Simulation summary

We ran r²SCAN on In<sub>4</sub>NP<sub>2</sub>As (space group Pm, no. 6) and found that its length of lattice vector a is 6.612 Å, its length of lattice vector b is 4.029 Å, its c-axis lattice parameter is 7.038 Å, its D<sub>calc</sub> is 5.405 g/cc, its ⟨d<sub>NN</sub>⟩ is 2.379 Å and its lattice angle β of the conventional cell is 90.38 deg. When CaTi2O4 (space group Cmcm) (+0.5% biaxial strain in the (001) plane) is calculated with r²SCAN, the length of lattice vector a is 3.096 Å, the length of lattice vector b is 9.776 Å, the c-axis lattice parameter is 10.01 Å, the D<sub>calc</sub> is 4.380 g/cc, the ⟨d<sub>NN</sub>⟩ is 2.048 Å and the minimum first-shell distance around Ti is 1.964 Å. In experiments on CaTi2O4 (orthorhombic CaTi2O4 type (Bbmm), Cmcm), a = 9.718, b = 9.96, c = 3.14 Å (Bbmm setting, single crystal X-ray diffraction, on the paper's own axes). We ran HSE on MnH₁₂TeO₉ (space group R3) (under an applied pressure of 3 GPa) and found that its length of lattice vector a is 8.976 Å, its D<sub>calc</sub> is 2.816 g/cc and its ⟨d<sub>NN</sub>⟩ is 1.156 Å. When Mg<sub>2</sub>AgAlS<sub>4</sub> (space group Fmm2, no. 42) is calculated with HSE, the length of lattice vector a is 8.090 Å, the length of lattice vector b is 8.089 Å, the c-axis lattice parameter is 10.76 Å, the D<sub>calc</sub> is 2.940 g/cc and the ⟨d<sub>NN</sub>⟩ is 2.345 Å. When La<sub>2</sub>Cr<sub>2</sub>CSi<sub>2</sub> (space group I4/mmm, no. 139) is calculated with r²SCAN, the length of lattice vector a is 4.017 Å, the c-axis lattice parameter is 16.33 Å, the D<sub>calc</sub> is 5.670 g/cc, the ⟨d<sub>NN</sub>⟩ is 2.294 Å, the minimum first-shell distance around La is 2.539 Å and the maximum first-shell La–neighbour separation r<sub>max</sub> is 2.539 Å. When orthorhombic SiP is calculated with r2SCAN+D3(BJ), the length of lattice vector a is 3.511 Å, the length of lattice vector b is 20.44 Å, the c-axis lattice parameter is 13.68 Å, the D<sub>calc</sub> is 2.397 g/cc, the ⟨d<sub>NN</sub>⟩ is 2.256 Å and the closest interatomic contact involving silicon is 2.250 Å. As measured, SiP (Cmc21) has a = 3.526, b = 20.563, c = 13.666 Å (single crystal, 293 K, single-crystal X-ray diffraction, on the paper's own axes) and a density of 2.4 g/cm³ (powder). We ran GGA-PBE on Cr<sub>3</sub>Ru<sub>5</sub>B<sub>2</sub> (space group P4/mbm, no. 127) and found that its length of lattice vector a is 9.166 Å and its c-axis lattice parameter is 2.889 Å. When Zr<sub>3</sub>IrCu<sub>2</sub>Al<sub>3</sub> (space group P-62m, no. 189) (pressurized to 12 GPa) is calculated with r²SCAN, the length of lattice vector a is 6.396 Å, the c-axis lattice parameter is 3.983 Å, the D<sub>calc</sub> is 7.929 g/cc, the ⟨d<sub>NN</sub>⟩ is 2.552 Å and the ⟨d⟩ from the Zr site to its 15 NNs is 3.009 Å. When Al7P2AsSb4 (space group R3m) is calculated with r²SCAN, the length of lattice vector a is 4.174 Å, the c-axis lattice parameter is 71.88 Å, the D<sub>calc</sub> is 3.733 g/cc and the ⟨d<sub>NN</sub>⟩ is 2.499 Å. We ran r2SCAN+D3(BJ) on Ti2Pt3S4Se6 (space group P3m1) (at 8 GPa) and found that its length of lattice vector a is 3.554 Å, its c-axis lattice parameter is 24.78 Å, its D<sub>calc</sub> is 7.862 g/cc, its ⟨d<sub>NN</sub>⟩ is 2.442 Å, its minimum first-shell distance around Se is 2.452 Å and its maximum first-shell Se–neighbour separation r<sub>max</sub> is 2.556 Å. We ran r²SCAN on PbSnSeTe (space group P4mm, no. 99) and found that its length of lattice vector a is 4.454 Å, its c-axis lattice parameter is 12.75 Å, its D<sub>calc</sub> is 6.992 g/cc and its ⟨d<sub>NN</sub>⟩ is 2.957 Å. When Sn<sub>3</sub>Ge<sub>12</sub>Pb (space group P3m1, no. 156) (+1% uniaxial strain parallel to [11-20]) is calculated with r²SCAN, the length of lattice vector a is 4.187 Å, the c-axis lattice parameter is 27.52 Å, the D<sub>calc</sub> is 5.666 g/cc, the ⟨d<sub>NN</sub>⟩ is 2.528 Å, the minimum first-shell distance around Pb is 2.655 Å and the maximum first-shell Pb–neighbour separation r<sub>max</sub> is 2.703 Å. We ran HSE on Cu<sub>4</sub>ZnCdGe<sub>2</sub>S<sub>2</sub>Se<sub>6</sub> (space group Cm, no. 8) (pressurized to 4.5 GPa) and found that its length of lattice vector a is 10.84 Å, its length of lattice vector b is 7.819 Å, its c-axis lattice parameter is 7.775 Å, its D<sub>calc</sub> is 5.620 g/cc, its ⟨d<sub>NN</sub>⟩ is 2.303 Å and its minimum first-shell distance around Zn is 2.362 Å. We ran r²SCAN on Co<sub>6</sub>GaAl<sub>5</sub> (space group Cmmm, no. 65) and found that its length of lattice vector a is 3.998 Å, its length of lattice vector b is 11.99 Å, its c-axis lattice parameter is 5.652 Å, its D<sub>calc</sub> is 6.842 g/cc and its ⟨d<sub>NN</sub>⟩ is 2.443 Å. We ran r²SCAN on Cu₂HgSnSSe₃ (space group Cm) (-0.5% uniaxial deformation along [001]) and found that its length of lattice vector a is 8.196 Å, its length of lattice vector b is 8.224 Å, its c-axis lattice parameter is 6.945 Å, its D<sub>calc</sub> is 6.241 g/cc, its ⟨d<sub>NN</sub>⟩ is 2.398 Å and its minimum first-shell distance around Sn is 2.467 Å. We ran r²SCAN on VMo<sub>2</sub>Si<sub>3</sub>C<sub>6</sub> (space group P3m1, no. 156) (+1% uniaxial strain parallel to [1-100]) and found that its length of lattice vector a is 3.147 Å, its c-axis lattice parameter is 15.95 Å, its D<sub>calc</sub> is 4.877 g/cc, its ⟨d<sub>NN</sub>⟩ is 1.920 Å, its minimum first-shell distance around Si is 1.894 Å and its maximum first-shell Si–neighbour separation r<sub>max</sub> is 1.920 Å. When gamma-InSe (space group R3m, no. 160) ((10-10) plane strained biaxially by -2.4%) is calculated with HSE06+D3, the length of lattice vector a is 4.037 Å, the c-axis lattice parameter is 25.08 Å, the D<sub>calc</sub> is 5.553 g/cc, the ⟨d<sub>NN</sub>⟩ is 2.626 Å, the minimum first-shell distance around Se is 2.625 Å and the maximum first-shell Se–neighbour separation r<sub>max</sub> is 2.639 Å. In experiments on unstrained InSe (rhombohedral, R3m), the density is 5.59 g/cm³. In experiments on unstrained InSe (γ, R3m), a = 4.001 Å (single crystal). When Hf<sub>4</sub>Ti<sub>2</sub>SiGe<sub>3</sub> (space group Amm2, no. 38) is calculated with r²SCAN, the length of lattice vector a is 3.738 Å, the length of lattice vector b is 9.742 Å, the c-axis lattice parameter is 9.720 Å, the D<sub>calc</sub> is 9.905 g/cc, the ⟨d<sub>NN</sub>⟩ is 2.625 Å and the minimum first-shell distance around Ge is 2.519 Å. When HfPd2Se6 (space group C2/m) (-1% biaxial strain in the (010) plane) is calculated with r2SCAN+rVV10, the length of lattice vector a is 12.10 Å, the length of lattice vector b is 3.723 Å, the c-axis lattice parameter is 10.24 Å, the D<sub>calc</sub> is 6.996 g/cc, the ⟨d<sub>NN</sub>⟩ is 2.525 Å and the minimum first-shell distance around Pd is 2.473 Å. We ran r²SCAN on TiWCSi (space group R3m, no. 160) ((0001) plane strained biaxially by -2.4%) and found that its length of lattice vector a is 3.001 Å, its c-axis lattice parameter is 19.71 Å, its D<sub>calc</sub> is 8.809 g/cc, its ⟨d<sub>NN</sub>⟩ is 2.242 Å, its minimum first-shell distance around Ti is 2.076 Å and its maximum first-shell Ti–neighbour separation r<sub>max</sub> is 2.076 Å. We ran HSE on Pb3SnSeTe2S (space group Pmm2) and found that its length of lattice vector a is 4.395 Å, its length of lattice vector b is 6.317 Å, its c-axis lattice parameter is 8.885 Å, its D<sub>calc</sub> is 7.449 g/cc, its ⟨d<sub>NN</sub>⟩ is 3.032 Å and its minimum first-shell distance around Se is 2.931 Å. We ran r²SCAN on MgY<sub>2</sub>Ag (space group P4/mmm, no. 123) and found that its length of lattice vector a is 3.717 Å, its c-axis lattice parameter is 7.410 Å, its D<sub>calc</sub> is 5.027 g/cc, its ⟨d<sub>NN</sub>⟩ is 3.186 Å and its closest interatomic contact involving silver is 3.154 Å. When WRhCoCu (space group F-43m, no. 216) is calculated with GGA-PBEsol, the length of lattice vector a is 5.887 Å, the D<sub>calc</sub> is 13.32 g/cc and the ⟨d<sub>NN</sub>⟩ is 2.549 Å. When MnFeCo<sub>4</sub>Ga<sub>2</sub> (space group R3m, no. 160) ((11-20) plane strained biaxially by +1.2%) is calculated with GGA-PBEsol, the length of lattice vector a is 4.011 Å, the c-axis lattice parameter is 39.65 Å, the D<sub>calc</sub> is 8.857 g/cc, the ⟨d<sub>NN</sub>⟩ is 2.426 Å, the minimum first-shell distance around Ga is 2.417 Å and the maximum first-shell Ga–neighbour separation r<sub>max</sub> is 2.918 Å. When Ti<sub>5</sub>C<sub>2</sub>N<sub>3</sub> (space group Immm, no. 71) ((001) plane strained biaxially by +3%) is calculated with r²SCAN, the length of lattice vector a is 3.110 Å, the length of lattice vector b is 4.396 Å, the c-axis lattice parameter is 14.90 Å, the D<sub>calc</sub> is 4.979 g/cc, the ⟨d<sub>NN</sub>⟩ is 2.138 Å and the minimum first-shell distance around Ti is 2.127 Å. When CaLaIr<sub>4</sub>As<sub>4</sub> (space group P4/mmm, no. 123) ((001) plane strained biaxially by +4.5%) is calculated with r²SCAN, the length of lattice vector a is 4.226 Å, the c-axis lattice parameter is 11.16 Å, the D<sub>calc</sub> is 10.40 g/cc, the ⟨d<sub>NN</sub>⟩ is 2.655 Å, the minimum first-shell distance around Ca is 3.315 Å and the maximum first-shell Ca–neighbour separation r<sub>max</sub> is 3.453 Å. When CeCoSi (space group P4/nmm, no. 129) is calculated with GGA-PBEsol, the length of lattice vector a is 3.951 Å, the c-axis lattice parameter is 6.685 Å, the D<sub>calc</sub> is 7.230 g/cc, the ⟨d<sub>NN</sub>⟩ is 2.519 Å, the minimum first-shell distance around Si is 2.308 Å and the maximum first-shell Si–neighbour separation r<sub>max</sub> is 2.308 Å. In experiments on CeCoSi (P4/nmm), a = 4.036, c = 6.935 Å (PbFCl type, single crystal). We ran HSE on SrCdH<sub>4</sub>F<sub>8</sub> (space group F222, no. 22) and found that its length of lattice vector a is 5.604 Å, its length of lattice vector b is 10.38 Å, its c-axis lattice parameter is 11.13 Å, its D<sub>calc</sub> is 3.653 g/cc and its ⟨d<sub>NN</sub>⟩ is 1.319 Å. When C7H7BrN2S (space group P-1) (at 2 GPa) is calculated with HSE06+D3, the length of lattice vector a is 5.082 Å, the length of lattice vector b is 8.392 Å, the c-axis lattice parameter is 9.144 Å, the D<sub>calc</sub> is 2.018 g/cc and the ⟨d<sub>NN</sub>⟩ is 1.188 Å. Experiment gives C7H7BrN2S (P-1) a = 5.531, b = 8.532, c = 9.425 Å (single crystal, 100 K, single-crystal X-ray diffraction, on the paper's own axes). When Ba<sub>2</sub>Sr<sub>4</sub>N<sub>3</sub>H<sub>3</sub> (space group C2/m, no. 12) ((010) plane strained biaxially by +1.5%) is calculated with HSE, the length of lattice vector a is 6.644 Å, the length of lattice vector b is 11.31 Å, the c-axis lattice parameter is 6.772 Å, the D<sub>calc</sub> is 4.374 g/cc, the ⟨d<sub>NN</sub>⟩ is 2.640 Å and the minimum first-shell distance around N is 2.550 Å. We ran rev-vdW-DF2 on PdAl<sub>2</sub>F<sub>8</sub> (space group C2/m, no. 12) (remark: doubtful) and found that its length of lattice vector a is 10.84 Å and its length of lattice vector b is 5.762 Å. When TiWAl<sub>6</sub> (space group C2/m, no. 12) (+1% uniaxial strain parallel to [100]) is calculated with r²SCAN, the length of lattice vector a is 9.298 Å, the length of lattice vector b is 3.769 Å, the c-axis lattice parameter is 7.635 Å, the D<sub>calc</sub> is 5.374 g/cc, the ⟨d<sub>NN</sub>⟩ is 2.678 Å and the minimum first-shell distance around Ti is 2.681 Å.